Computed values

- 2H graphite (C): rVV10 (remark: without LO-TO splitting) highest-frequency Γ mode without LO–TO splitting 1499 cm⁻¹ [expt.: highest zone-centre phonon 1588 cm⁻¹ (hexagonal graphite, infrared spectroscopy)]